DFT results

At the r2SCAN level, CHf5N5Zr (Cm) (uniaxial [001] strain of -0.8%) shows a volume per atom of 12 Å³ per atom.
At the PW91 level, PbPdS2 (Imma) (pressure: 8 GPa) shows a volume per atom of 20 Å³ per atom.
At the LDA level, AlAsInSb (P3m1) (uniaxial [11-20] strain of -3%) shows a volume per atom of 27 Å³ per atom.
At the LDA level, BiCa2Cl (P3m1) shows a volume per atom of 33 Å³ per atom.
At the MACE-MPA-0 (machine-learned potential) level, LuSc2N3 (Immm) (+0.8% uniaxial strain along [001]) shows a volume per atom of 12 Å³ per atom.
According to MACE-MPA-0 (machine-learned potential), BP2Sc (P-3m1) (pressure: 2.5 GPa) has a volume per atom of 15 Å³ per atom.
At the rev-vdW-DF2 level, BGaNP (P3m1) shows a volume per atom of 13 Å³ per atom.
Experimentally, unstrained EuGa4 (I4/mmm) has a volume of 20.94 Å³/atom (diffraction). At the PET-OMat-S (machine-learned potential) level, EuGa4 (I4/mmm) (+4.5% (001) biaxial strain) shows a volume per atom of 22 Å³ per atom.
According to r2SCAN, ordered Hg0.25Zn0.75S (P3m1) has a volume per atom of 21 Å³ per atom.
As measured, As (R-3m) has a volume of 21.33 Å³/atom (78 K, diffraction). According to PET-OMat-S (machine-learned potential), alpha-arsenic has a volume per atom of 23 Å³ per atom.
At the EAM (force field) level, Al2TaTi (P3m1) (-1.2% (0001) biaxial strain) (remark: doubtful: it relaxed to a cell whose proportions differ from the given one's by over 8%) shows a volume per atom of 17 Å³ per atom.
At the rigid-ion Morse (force field) level, ordered Ge0.25Si0.75O2 (P321) shows a volume per atom of 18 Å³ per atom.